{"formula": "Ge2STe", "sg": "Cm", "case": "indium dopant on a germanium site (site 4 of 4), 1 in 16", "xc": "PBEsol", "cell length a [Å]": 7.124, "cell length b [Å]": 3.973, "c [Å]": 13.14, "mean dopant-site bond length (CN = 6) [Å]": 2.918, "per-atom volume change ΔV/V0 [%]": 0.184}
{"formula": "low quartz (silica)", "xc": "PBE", "cell length a [Å]": 5.023, "c [Å]": 5.511, "theoretical density [g/cc]": 2.486, "mean nearest-neighbour (NN) spacing [Å]": 1.625, "average nearest-neighbor distance around Si (CN = 4) [Å]": 1.627, "lab value": "a = 4.914, c = 5.405 Å (α-quartz), density = 2.6 g/cm³ (α-quartz, single crystal)"}
{"formula": "Al3GaB2As6", "sg": "Cm", "xc": "PBE", "theoretical density [g/cc]": 4.287, "mean nearest-neighbour (NN) spacing [Å]": 2.259, "cell length a [Å]": 14.35, "cell length b [Å]": 3.791, "c [Å]": 9.170, "conventional unit-cell parameter β [°]": 105.1}
{"formula": "jacutingaite (HgPt2Se3)", "case": "indium dopant on a platinum site (4-fold site), 1 in 12", "xc": "PBEsol", "remark": "doubtful: it includes the strain energy of another functional's geometry", "ΔE_sub [eV]": 0.25}
{"formula": "NbTaN2", "sg": "P-6m2", "case": "(11-20) surface, 7.3 Å film", "xc": "PBEsol", "γ_surf [J/m2]": 3.33}
{"formula": "ZnCd", "sg": "P-6m2", "case": "(11-20) surface, 7.3 Å film", "xc": "PBE", "E_vac − EF [eV]": 4.01}
{"formula": "Sc2Ge2SeS4", "sg": "P3m1", "xc": "LDA", "average electron effective mass [m_0]": 0.32}
{"formula": "antimony selenide (Sb2Se3)", "sg": "Pnma", "case": "isolated sheet, 2 layers", "xc": "HSE06@PBE", "ionization energy [eV]": 5.24, "lab value": "Sb2Se3 (orthorhombic, Pbnm setting, Pnma): ionisation energy = 5.13 eV ((100) face, XPS valence band edge and secondary electron cut-off)"}